Computed values

When F₆Li₂V (space group #148) is calculated with r2SCAN+rVV10 (remark: the magnetic order is undecided), the site magnetic moment (max.) is 0.79 Bohr magnetons, the μ_0M_s is 0.13 T and the E(lowest non-FM order) − E(FM) is 0.0 meV per magnetic atom.
We ran r2SCAN+U on AgBa₄Mo₅O₂₀ (space group #88) (remark: the magnetic order is undecided) and found that its site magnetic moment (max.) is 0.46 Bohr magnetons, its μ_0M_s is 0.02 T and its E(lowest non-FM order) − E(FM) is 0.0 meV per magnetic atom.
When Pr₅Si₄ (space group #191) is calculated with r2SCAN (remark: 4f moments left out), the site magnetic moment (max.) is 0.14 Bohr magnetons, the μ_0M_s is 0.05 T and the abs((N_↑ − N_↓)/(N_↑ + N_↓)) at EF is 6 %.
We ran r2SCAN+U+rVV10 on CuSi2O5 (space group Pbam) (remark: the magnetic order is undecided) and found that its site magnetic moment (max.) is 0.76 Bohr magnetons, its μ_0M_s is 0.13 T and its E(lowest non-FM order) − E(FM) is 0.3 meV per magnetic atom.
When O₄₀SiTi₁₆V₇ (space group #2) is calculated with r2SCAN+U, the site magnetic moment (max.) is 2.08 Bohr magnetons, the μ_0M_s is 0.40 T and the E(lowest non-FM order) − E(FM) is 1 meV per magnetic atom.
We ran r2SCAN on B₅Ga₁₈GdN₂₄ (space group #1) (remark: the magnetic order is undecided) and found that its site magnetic moment (max.) is 6.82 Bohr magnetons, its μ_0M_s is 0.16 T and its E(lowest non-FM order) − E(FM) is 0.0 meV per magnetic atom.
When Mo₁₆O₈₇TeV₁₆ (space group #8) is calculated with r2SCAN+rVV10 (remark: the magnetic order is undecided), the site magnetic moment (max.) is 0.88 Bohr magnetons and the μ_0M_s is 0.00 T.
Measurements on AgNiO2 (2H delafossite, charge-ordered tripled cell, P6322) find an ordered moment of 1.552 μB (for Ni, 4 K, neutron powder diffraction). When silver nickelate (space group #11) is calculated with r2SCAN, the site magnetic moment (max.) is 0.87 Bohr magnetons, the μ_0M_s is 0.00 T, the abs((N_↑ − N_↓)/(N_↑ + N_↓)) at EF is 0.00 % and the E(lowest non-FM order) − E(FM) is -5 meV per magnetic atom.
We ran r2SCAN on HfNi14Al (space group P4/mmm) and found that its site magnetic moment (max.) is 0.92 Bohr magnetons, its μ_0M_s is 0.44 T, its abs((N_↑ − N_↓)/(N_↑ + N_↓)) at EF is 71 % and its E(lowest non-FM order) − E(FM) is 55 meV per magnetic atom.
We ran r2SCAN on WZn2Ga (space group P4/mmm) (remark: the magnetic order is undecided) and found that its site magnetic moment (max.) is 0.15 Bohr magnetons, its μ_0M_s is 0.00 T, its abs((N_↑ − N_↓)/(N_↑ + N_↓)) at EF is 0.00 % and its E(lowest non-FM order) − E(FM) is -1.7 meV per magnetic atom.
We ran r2SCAN+U on CuMo₂O₇ (space group #2) (remark: the magnetic order is undecided) and found that its site magnetic moment (max.) is 0.68 Bohr magnetons, its μ_0M_s is 0.00 T and its E(lowest non-FM order) − E(FM) is 0.0 meV per magnetic atom.
We ran r2SCAN+U on Al₂GeNiO₆ (space group #164) and found that its site magnetic moment (max.) is 1.69 Bohr magnetons, its μ_0M_s is 0.00 T and its E(lowest non-FM order) − E(FM) is -3 meV per magnetic atom.
We ran r2SCAN on Ir₄Ni (space group #87) and found that its site magnetic moment (max.) is 0.71 Bohr magnetons, its μ_0M_s is 0.21 T, its abs((N_↑ − N_↓)/(N_↑ + N_↓)) at EF is 23 % and its E(lowest non-FM order) − E(FM) is 19 meV per magnetic atom.
When K2Ba(VO)2(P2O7)2 (space group Cm) is calculated with r2SCAN+U (remark: the magnetic order is undecided), the site magnetic moment (max.) is 0.71 Bohr magnetons, the μ_0M_s is 0.00 T and the E(lowest non-FM order) − E(FM) is 0.0 meV per magnetic atom.
We ran r2SCAN on GeMnRh (space group #62) and found that its site magnetic moment (max.) is 3.90 Bohr magnetons, its μ_0M_s is 1.02 T, its abs((N_↑ − N_↓)/(N_↑ + N_↓)) at EF is 3 % and its E(lowest non-FM order) − E(FM) is 26 meV per magnetic atom.
We ran r2SCAN on Ti2Fe3Co8Si3 (space group P4/mmm) and found that its site magnetic moment (max.) is 3.17 Bohr magnetons, its μ_0M_s is 1.26 T, its abs((N_↑ − N_↓)/(N_↑ + N_↓)) at EF is 53 % and its E(lowest non-FM order) − E(FM) is 21 meV per magnetic atom.
We ran r2SCAN+U on Mg₁₅O₁₈V₂ (space group #5) and found that its site magnetic moment (max.) is 1.49 Bohr magnetons, its μ_0M_s is 0.00 T and its E(lowest non-FM order) − E(FM) is -67 meV per magnetic atom.
In the lab, CuCrO2 (R-3m) shows an ordered moment of 2.8 μB (single crystal, for Cr, 5 K, neutron diffraction). When CuCrO2 (space group P63/mmc) is calculated with r2SCAN+U, the site magnetic moment (max.) is 2.44 Bohr magnetons, the μ_0M_s is 0.00 T and the E(lowest non-FM order) − E(FM) is -6.7 meV per magnetic atom.
When F₆K₂Os (space group #164) is calculated with r2SCAN (remark: the magnetic order is undecided), the site magnetic moment (max.) is 1.04 Bohr magnetons, the μ_0M_s is 0.00 T and the E(lowest non-FM order) − E(FM) is -1 meV per magnetic atom.
We ran r2SCAN on Al₁₄BCo₁₆Si (space group #38) and found that its site magnetic moment (max.) is 0.66 Bohr magnetons, its μ_0M_s is 0.00 T and its abs((N_↑ − N_↓)/(N_↑ + N_↓)) at EF is 1 %.
We ran r2SCAN+rVV10 on Ba₂SbSc₂Sn (space group #129) (remark: the magnetic order is undecided) and found that its site magnetic moment (max.) is 0.61 Bohr magnetons, its μ_0M_s is 0.00 T, its abs((N_↑ − N_↓)/(N_↑ + N_↓)) at EF is 0.00 % and its E(lowest non-FM order) − E(FM) is -2 meV per magnetic atom.
When O₆Ru₂Ta (space group #136) is calculated with r2SCAN, the site magnetic moment (max.) is 0.85 Bohr magnetons, the μ_0M_s is 0.00 T, the abs((N_↑ − N_↓)/(N_↑ + N_↓)) at EF is 0.00 % and the E(lowest non-FM order) − E(FM) is -61 meV per magnetic atom.
We ran r2SCAN on Ir₂O₆V (space group #136) and found that its site magnetic moment (max.) is 0.94 Bohr magnetons, its μ_0M_s is 0.00 T, its abs((N_↑ − N_↓)/(N_↑ + N_↓)) at EF is 0.00 % and its E(lowest non-FM order) − E(FM) is -6 meV per magnetic atom.
When Al₂Ga₄MnTa (space group #115) is calculated with r2SCAN, the site magnetic moment (max.) is 3.18 Bohr magnetons, the μ_0M_s is 0.00 T, the abs((N_↑ − N_↓)/(N_↑ + N_↓)) at EF is 0.00 % and the E(lowest non-FM order) − E(FM) is -28 meV per magnetic atom.
When MoS₁₀Ta₄ (space group #8) is calculated with r2SCAN+rVV10 (remark: the magnetic order is undecided), the site magnetic moment (max.) is 0.33 Bohr magnetons, the μ_0M_s is 0.08 T, the abs((N_↑ − N_↓)/(N_↑ + N_↓)) at EF is 39 % and the E(lowest non-FM order) − E(FM) is 0.0 meV per magnetic atom.
We ran r2SCAN on AlCoFe₆Ti₄ (space group #164) and found that its site magnetic moment (max.) is 2.38 Bohr magnetons, its μ_0M_s is 0.73 T and its abs((N_↑ − N_↓)/(N_↑ + N_↓)) at EF is 3 %.
When AgBi₂O₆ (space group #136) is calculated with PBEsol (remark: the magnetic order is undecided), the site magnetic moment (max.) is 0.17 Bohr magnetons, the μ_0M_s is 0.04 T, the abs((N_↑ − N_↓)/(N_↑ + N_↓)) at EF is 33 % and the E(lowest non-FM order) − E(FM) is 2 meV per magnetic atom.
We ran r2SCAN on Mg2UN3 (space group C2/m) and found that its site magnetic moment (max.) is 0.90 Bohr magnetons, its μ_0M_s is 0.00 T and its E(lowest non-FM order) − E(FM) is -25 meV per magnetic atom.
When Cu₅Ni₁₀Pb₂V₃ (space group #25) is calculated with r2SCAN (remark: the magnetic order is undecided), the site magnetic moment (max.) is 0.50 Bohr magnetons, the μ_0M_s is 0.00 T, the abs((N_↑ − N_↓)/(N_↑ + N_↓)) at EF is 0.00 % and the E(lowest non-FM order) − E(FM) is -4 meV per magnetic atom.
We ran r2SCAN on Ru₂SnTm₂ (space group #43) (remark: 4f moments left out; the magnetic order is undecided) and found that its site magnetic moment (max.) is 0.31 Bohr magnetons, its μ_0M_s is 0.06 T, its abs((N_↑ − N_↓)/(N_↑ + N_↓)) at EF is 6 % and its E(lowest non-FM order) − E(FM) is 2 meV per magnetic atom.
When Co2TiSi (phase not stated) is measured, the saturation moment per atom is 0.49 μB (at 4.2 or 5 K). We ran r2SCAN on Co2TiSi (space group P4/mmm) and found that its site magnetic moment (max.) is 1.13 Bohr magnetons, its μ_0M_s is 0.51 T, its abs((N_↑ − N_↓)/(N_↑ + N_↓)) at EF is 89 % and its E(lowest non-FM order) − E(FM) is 16 meV per magnetic atom.
Experiment gives NiFe2O4 (Fd-3m) an ordered moment of 4.73 μB (for Fe, octahedral site, neutron diffraction) and a saturation magnetisation of 0.335 T. When NiFe2O4 (space group Imma) is calculated with r2SCAN, the site magnetic moment (max.) is 3.81 Bohr magnetons, the μ_0M_s is 0.32 T and the E(lowest non-FM order) − E(FM) is -276 meV per magnetic atom.